Calculated properties

When the AsH3⁺ + Ga + 2e⁻ fragmentation channel of gas-phase Ga(AsH3) under electron ionization is calculated with PBE0-D3(BJ)//ωB97X-D3(BJ) (remark: not checked against measurements), the thermochemical threshold E_th(0 K) is 9.95 eV.

We ran DD-r2SCAN on the B_{Ga}–N_{i} pair in hexagonal gallium(III) nitride (charge-state-specific ground-state geometry) (remark: not checked against measurements) and found that its acceptor ionization energy (0/−) is 2.74 eV, its rate of change with pressure of E_T − E_V for the (0/-1) level is 4 meV/GPa and its linear pressure coefficient of E_CBM − ε(0/-1) is 34 meV/GPa.

We ran rev-vdW-DF2 on the band of the antisymmetric deformation of CH3 bonded to Si (4 modes per cell) at the reacting site after the step O-H* + SiMe3Cl → O-SiMe2Cl* + CH4 on amorphous SiO2 surface model (OH coverage = 4.1 nm⁻²) (cell area 1.5 nm²) (remark: such values missed their lab check in r2SCAN+rVV10; one small patch, and a learned potential made the glass; the product may have lower forms) and found that its harmonic freq. (intensity-weighted avg.) is 1399 cm-1.

We ran PBE0-D3(BJ)//ωB97X-D3(BJ) on the gas-phase dissociation GaBr3(SMe2) → GaBr3 + Me2S (remark: not checked against measurements) and found that its BDE(0 K) is 1.17 eV.

We ran ωB97M-V//ωB97X-D3(BJ) on gaseous ZnCl(OAc) (name: (acetato)chlorozinc) and found that its Zn 4s weight in the excess-electron MO of the relaxed anion is 58 %, its Cl 3p weight in the excess-electron MO of the relaxed anion is 11 %, its O 2p weight in the excess-electron MO of the relaxed anion is 8 %, its added-electron orbital character not attributable to occupied free-atom shells (geometry-optimized anion) is 20 % and its RMS radius of the excess-electron orbital in the relaxed anion is 2.0 Å.

When monoclinic (P21/c) HfO2 with Gd on 12.5% of the cation sites, Ce on 6.25% of the cation sites and compensating vacancies on 3.12% of the O sites (stress-free, one quasi-random Hf26Gd4Ce2O62 cell) is calculated with r2SCAN+rVV10 (remark: not checked against measurements; the polar phase is strongly distorted), the energy relative to the polar orthorhombic Pca2_1 phase is 14.7 meV per formula unit.

When free-standing 2H-MoSe2 monolayer with an adsorbed W atom is calculated with rev-vdW-DF2 (remark: the same atoms are lower as another defect; such values missed their lab check), the transition level ε(2+/+) measured from the VBM is -0.44 eV, the transition level ε(2+/+) measured down from the CBM is 1.93 eV, the CTL (+2/+1) w.r.t. vacuum is -5.97 eV, the transition level ε(+/0) measured from the VBM is 0.32 eV, the donor ionization energy (+/0) is 1.17 eV and the CTL (+1/0) w.r.t. vacuum is -5.21 eV.

We ran DD-PBE0 on HSE06 geometries on an Al_{Sn} center in rutile stannic oxide in P42/mnm, No. 136 (charge +1, spin 1, about C1 symmetry, nucleus: Sn with 6 O at 2.06 to 2.11 Å, 3.64 Å from the atom with the most spin, mean of 2 alike) and found that its site spin magnetisation (Voronoi-cell integration) is -0.001 electrons.

We ran r2SCAN+rVV10 on wurtzite ZnO with Al on 8.33% of the cation sites and compensating vacancies on 4.17% of the cation sites (stress-free, one quasi-random Zn42Al4O48 cell, single domain) (remark: not checked against measurements) and found that its elastic tensor component C11 is 195 GPa, its elastic tensor component C12 is 117 GPa, its elastic tensor component C13 is 103 GPa, its elastic tensor component C33 is 199 GPa and its elastic tensor component C44 is 37 GPa.

When Ga–O bond cleavage in Ga(OH)2(H2O)-OGa(OH)2(H2O) (a cluster model of Ga2O3) by HBr in aqueous solution (3 extra explicit H2O, [preassociated etchant] = 1 M, via initial coordination of the entering group to the metal) is calculated with LC-ωPBE-D3(BJ)/SMD//B3LYP-D4 (remark: this method missed its lab check; the metal has fewer neighbors than in many solids, so may react far more easily than its film; the metal may hold too few waters; ωB97M-V's barriers on metals are below measured ones; forms with a further bridge, which can be much lower, were left out), the maximum Gibbs energy rise from the reactants or any minimum to a later transition state at 25 °C is 38.0 kJ/mol and the log10 of the pseudo-first-order Eyring rate constant per bond in s⁻¹ at 25 °C and 1 mol/L preassociated etchant is 6.1.

We ran HSE06 on r2SCAN+rVV10 geometries on TbScO3 in Pnma (remark: 4f levels left out) and found that its calculated band-gap energy is 6.36 eV. Measurements on TbScO3 (Pnma) find a band gap of 5.61 eV (film, ellipsometry).

We ran r2SCAN ΔSCF on r2SCAN+rVV10 geometries on an N atom (in C8H24N4Ta; bonded to 2 C and Ta; N-C 1.44 to 1.46 Å, N-Ta 2.05 Å) of reacted Ta(NMe2)5 (split into C8H24N4Ta (on Ru) and C2H6N (on Ru)) on uncovered (0001) face of ruthenium (adsorption density 0.99 nm⁻²) (remark: its lab check passed, but had no case like this; other products may be lower) and found that its N 1s binding energy (referenced to the Fermi level, calibrated to one measured line) is 398.01 eV.

We ran r2SCAN on r2SCAN+rVV10 geometries on a C atom (bonded to 3 H and C; one of 2 alike) of gaseous (diethylamino)trimethylsilane (SiMe3(NEt2)) (single molecule in vacuum) and found that its Bader effective charge of carbon in the ground state is 0.03 e and its net Bader charge of the core-ionized carbon atom, core-hole charge included is -1.06 e.

We ran r²SCAN on Sn at the symmetric Σ17 [001] tilt grain boundary with (530) boundary plane in bcc Mo (solute on the Mo site 1.9 Å away from the interface plane, boundary area of 0.87 nm² per solute atom) (remark: this method missed its lab check) and found that its E_seg relative to a substitutional site in bulk Mo (negative if bound) is -0.71 eV.

We ran binary-encounter-Bethe (BEB) theory on Hartree-Fock orbitals with an ωB97M-V threshold on gaseous Ga(iPr) (name: isopropylgallium) (remark: not checked against measurements) and found that its total electron ionization cross section at 8 eV is 0.202 Å², its total electron ionization cross section at 10 eV is 0.842 Å², its total electron ionization cross section at 12 eV is 1.39 Å², its total electron ionization cross section at 15 eV is 2.65 Å², its total electron ionization cross section at 20 eV is 5.25 Å² and its total electron ionization cross section at 30 eV is 8.77 Å².

When a C atom (in C4H10AlO; bonded to 3 H and C; one of 2 alike) of reacted AlMe2(OiPr) (split into C4H10AlO (on Al and O) and CH3 (on Al)) on clean α-Al2O3(0001) slab (adsorption density 0.73 nm⁻²) is calculated with HSE06 ΔSCF on r2SCAN+rVV10 geometries (remark: not checked against measurements; other products may be lower), the C 1s BE shift from gas-phase Al(CH3)2(OiPr) (reference atom: C bonded to 3 H and C) is -0.20 eV.

We ran ωB97M-V//ωB97X-D3(BJ) on gaseous GeMe(NH2) (name: amido(methyl)germanium) and found that its ΔE_relax (cation, neutral geometry → cation geometry) is -0.39 eV.

When wurtzite-structure Al0.67Sc0.33N with 2.08% of its cation sites occupied by In (σ = 0, single SQS configuration, Al31Sc16InN48) is calculated with r²SCAN (remark: the same calculation in r2SCAN+rVV10 missed its lab check), the electromechanical coupling coefficient k_t² is 19.0 %.

When (cyclopentadienyl)tris(dimethylamido)hafnium adsorbed on a full inhibitor layer of benzenethiol (bound by PhSH + OH* → C6H5S* + H2O; 4.2 per nm²) on amorphous HfO2 film surface with an areal OH density of 6.7/nm² (1.19 nm² supercell) is calculated with transition-state theory on r2SCAN+rVV10 (remark: not checked against measurements; one patch of a glass that a learned potential made; with estimated vibrations), the activation energy for molecular desorption from the Arrhenius equation at 250 °C is 0.71 eV, the log10 of the prefactor of molecular desorption in s⁻¹ at 250 °C is 19.1, the 150 °C rate constant for desorption as the intact molecule, as log10(k/s⁻¹) is 10.6 and the 250 °C rate constant for desorption as the intact molecule, as log10(k/s⁻¹) is 12.3.

We ran PBEsol on r2SCAN+rVV10 geometries on Be-alloyed rock-salt MgO containing 1 Be in place of Mg per 16 formula units ((111) film at -1% biaxial strain, space group Cm, pseudocubic axes a ≤ b ≤ c) (remark: not checked against measurements) and found that its site-averaged aa component of the O Born effective charge tensor is -1.96 e, its average Born dynamical charge of O along b is -1.96 e and its ⟨Z*_cc⟩ of O is -1.96 e.

When gaseous Se(CF3)2 (name: bis(trifluoromethyl)selenium) is calculated with B2GP-PLYP-D3(BJ)//ωB97X-D3(BJ), the vertical ionization potential is 10.52 eV.

When an O atom (bonded to 2 In and 3 Zn; 3.15 Å from the defect) at interstitial H (charge -1; as H on metal; nearest metals Zn at 1.7 Å, In at 1.9 Å, In at 2.9 Å, Zn at 3.1 Å and In at 3.5 Å) in amorphous oxide with a metal composition of In:Ga:Zn = 5:1:3 is calculated with HSE06 on r2SCAN geometries (remark: such values missed their lab check; a learned potential made the glass; usually not the lowest form at this charge; includes a lasting rearrangement of the glass), the ¹⁷O C_Q is 1.87 MHz.

When [Ge(H3SiO4)(OH)4]− in water (trigonal bipyramidal, singlet, ligand bound by 1 O, protonated at O ×3; ligand, in any protonation state: silicate) is calculated with ωB97M-V/SMD//B3LYP-D4 with 12 explicit outer waters, the net intrinsic atomic orbital charge of the outer-sphere water molecules is -0.18 e.

We ran ωB97X-D3(BJ) on gaseous nBuSH⁺ (doublet, cation of: 1-butanethiol) and found that its Hirshfeld fragment charge q(CH3) is 0.11 e, its lowest sum of Hirshfeld atomic charges over one CH2 group is 0.08 e, its most positive Hirshfeld charge on a single CH2 group is 0.16 e, its Hirshfeld fragment charge q(SH) is 0.56 e, its integrated spin density on the CH3 fragment (Hirshfeld partitioning) is 0.14 and its lowest integrated Hirshfeld spin density on a single CH2 group is 0.03.

When an H atom (neighbours Ga at 1.88 Å (which has 3 O), In at 2.38 Å (5 O); nearest O at 2.54 and 2.55 Å; H at 0.936 Å) at an O vacancy holding two H (charge +1; as H2; the missing O was bonded to 1 In and 2 Ga; nearest metals Ga at 1.9 Å, Ga at 2.2 Å, In at 2.4 Å, Ga at 3.3 Å and Ga at 3.6 Å) in a-InGaO (In:Ga = 1:5) is calculated with r²SCAN (remark: a learned potential made the glass; this form is never the stable one in HSE06), the local s spin magnetization inside the PAW sphere is 0.070 electrons.

We ran HSE06+rVV10 on r2SCAN+rVV10 geometries on a single Sn adatom on freestanding monolayer graphene with a divacancy edged by 4 alternating N and O dopants (remark: not checked against measurements) and found that its energy barrier for passing through the monolayer from the landing site is 2.21 eV.

We ran ωB97M-V//ωB97X-D3(BJ) on gaseous TeEt2 (name: diethyltellurium) and found that its Te 5p contribution to the orbital from which the electron is removed in vertical ionisation is 94 % and its root-mean-square orbital radius r_rms of the electron removed by vertical ionization is 1.7 Å.

We ran r²SCAN on a Ga atom (bonded to 4 O at 1.78 to 1.92 Å) in amorphous InGaZnO4 (cooled at 270 K/ps) (defect-free, quenched sample 1) (remark: such values missed their lab check; a learned potential made the glass; the sign means little, as η is near 1) and found that its nuclear quadrupole coupling constant C_Q of ⁷¹Ga is -18.2 MHz and its quadrupolar asymmetry parameter η_Q is 0.91.

We ran PBEsol on rescaled r2SCAN geometries on a freestanding 4.02-nm-thick (100)-oriented thin film of titanium mononitride in Fm-3m, No. 225 (19 monolayers) (remark: not checked against measurements) and found that its per-atom excess energy E_exc vs. bulk (0 K) is 0.043 eV per atom and its excess energy per unit nominal surface area at 0 K is 1.48 J m⁻².

We ran r2SCAN+rVV10//rev-vdW-DF2 on the sublimation Ga2(C6H14NO)2(Me)4(s) → Ga2(C6H14NO)2(Me)4(g) (C6H14NO has SMILES CNCC(C)(C)C[O-]) (molecular crystal, space group P21/c, 2 formula units per primitive cell, hypothetical packing copied from the Al analogue) (remark: the same calculation in rev-vdW-DF2 missed its lab check on differences between like compounds) and found that its ΔE_sub (static, no vibrations) is 143.1 kJ/mol and its sublimation enthalpy at 298 K from the static energy with a −2RT correction is 138.2 kJ/mol.

We ran HSE06 on an Al_{i} center in rutile germania in P42/mnm, No. 136 (lowest-energy structure on the migration pathway) (remark: not checked against measurements) and found that its min eig(P_ij), elastic dipole tensor, q = +3, E_F − E_VBM = 0 (positive for expansion) is 8.7 eV, its middle principal elastic dipole moment at charge +3, Fermi level at VBM (sign convention: positive expands the crystal) is 20.1 eV and its largest elastic dipole eigenvalue at charge +3, Fermi energy at the valence-band maximum (positive if the lattice expands) is 35.4 eV.

We ran r2SCAN+rVV10 on the etch step *TiCl + HCl(g) → *TiCl-Cl + H (on 1 O) (HCl splitting its H-Cl bond; once the site has reacted with 1 HCl) on bare TiO2 anatase (101) (1.16 nm² surface cell) (remark: other bonds change too; the product isn't quite the equation's) and found that its ΔZPE of reaction (separated reactants → product) is 0.14 eV.